DFT results

crystal & symmetry & system & method & remark & result & measured \\
\hline
Co4Ni4N & I4/mmm & +2.4% uniaxial strain along [001] & rev-vdW-DF2 & - & electronic density of states near the Fermi level (within about 0.2 eV) 1.449 states/eV per atom; spin polarization near the Fermi level -60.64 %; highest spin magnetic moment among all atomic sites 1.202 Bohr magnetons & - \\
Co1 Ge1 Mn1 & I4mm, No. 107 & - & WC & - & electronic density of states near the Fermi level (within about 0.2 eV) 0.747 states/eV per atom; Fermi velocity averaged over the Fermi surface 2.762 10⁵ m/s; spin polarization near the Fermi level -14.02 %; highest spin magnetic moment among all atomic sites 2.058 Bohr magnetons & Co1 Ge1 Mn1 (hexagonal Ni2In-type, P63/mmc): ordered moment 2.4 μB (for Mn, NMR) \\
famatinite Cu3SbS4 & I-42m & +0.8% uniaxial strain along [110] & DFT (PBEsol) & - & electronic density of states near the Fermi level (within about 0.2 eV) 0.256 states/eV per atom; strain energy E$_s$ 0.269 meV per atom; σ$_{uniaxial}$ (tensile > 0) 0.595 GPa & - \\
Al2 Ni1 & C2/m, No. 12 & -1.5% biaxial strain in the (100) plane & r2SCAN meta-GGA & - & electronic density of states near the Fermi level (within about 0.2 eV) 0.397 states/eV per atom; strain energy E$_s$ 5.179 meV per atom; ⟨σ$_∥$⟩ (tension positive) -3.985 GPa & - \\
HfMgTi2P2 & I4mm & - & revTPSS & doubtful: the average over energy may be far from the value at the Fermi level itself, and can even change the other way & electronic density of states near the Fermi level (within about 0.2 eV) 0.895 states/eV per atom & - \\
VMn3 & Pm-3m & - & r2SCAN meta-GGA & - & electronic density of states near the Fermi level (within about 0.2 eV) 1.398 states/eV per atom; Fermi velocity averaged over the Fermi surface 3.620 10⁵ m/s & - \\
Nb3W & Immm & - & WC & - & electronic density of states near the Fermi level (within about 0.2 eV) 1.046 states/eV per atom; Fermi velocity averaged over the Fermi surface 4.717 10⁵ m/s & - \\
Ga6 Mo1 Nb1 & P4/mmm, No. 123 & - & r2SCAN meta-GGA & - & electronic density of states near the Fermi level (within about 0.2 eV) 0.184 states/eV per atom; spin polarization near the Fermi level 54.89 %; G$_H$ 83.26 GPa; Hill Young's modulus E$_H$ 208.4 GPa; elastic modulus C$_{11}$ 226.5 GPa; elastic modulus C$_{12}$ 132.8 GPa & - \\
UFe4Al & F-43m & - & rMS-RPBEl & doubtful & electronic density of states near the Fermi level (within about 0.2 eV) 1.816 states/eV per atom; spin polarization near the Fermi level -63.43 %; highest spin magnetic moment among all atomic sites 1.923 Bohr magnetons & - \\
Al3 Au5 & Cmmm, No. 65 & - & HSE06 hybrid DFT & - & electronic density of states near the Fermi level (within about 0.2 eV) 0.178 states/eV per atom & - \\
Co1 Pd2 Pt1 Si5 & P3m1, No. 156 & - & HSEsol & - & electronic density of states near the Fermi level (within about 0.2 eV) 0.285 states/eV per atom & - \\
C2 Cd2 Hf1 V3 & P3m1, No. 156 & - & MS1 & doubtful: the average over energy may be far from the value at the Fermi level itself, and can even change the other way & electronic density of states near the Fermi level (within about 0.2 eV) 0.596 states/eV per atom & - \\
Al1 Cd1 Co1 Rh1 & F$\bar{4}$3m, No. 216 & - & DFT (PBEsol) & - & electronic density of states near the Fermi level (within about 0.2 eV) 0.573 states/eV per atom; Fermi velocity averaged over the Fermi surface 3.867 10⁵ m/s; G$_H$ 62.88 GPa; Hill Young's modulus E$_H$ 168.8 GPa; elastic modulus C$_{11}$ 238.6 GPa; elastic modulus C$_{12}$ 148.0 GPa & - \\
Co1 Hf1 Mn1 Pt1 & Pmmm, No. 47 & +0.5% biaxial strain in the (001) plane & optB86b-vdW & - & electronic density of states near the Fermi level (within about 0.2 eV) 0.659 states/eV per atom; Fermi velocity averaged over the Fermi surface 3.535 10⁵ m/s; spin polarization near the Fermi level -62.87 %; highest spin magnetic moment among all atomic sites 3.045 Bohr magnetons & - \\
Se2 Te4 Ti2 Zr1 & P3m1, No. 156 & +0.8% biaxial strain in the (0001) plane & r2SCAN+rVV10 & - & electronic density of states near the Fermi level (within about 0.2 eV) 0.510 states/eV per atom; strain energy E$_s$ 1.231 meV per atom; ⟨σ$_∥$⟩ (tension positive) 0.891 GPa & - \\
B2 Ce3 N3 Ni2 & I4/mmm, No. 139 & +0.5% biaxial strain in the (001) plane & HISS & - & electronic density of states near the Fermi level (within about 0.2 eV) 0.479 states/eV per atom & - \\